DFT (r2SCAN) run on Ti₂Gd₂O₇ pyrochlore finished: largest local moment = 6.82 μB, μ_0M_s = 0.00 T, FM stabilisation energy against the most favourable competing order = -3 meV per magnetic atom; vs measured: ordered moment 6.7 μB (for Gd, give or take 0.1, the largest, on the ordered three quarters of sites, at 0.03 K, by neutron diffraction, on a powder)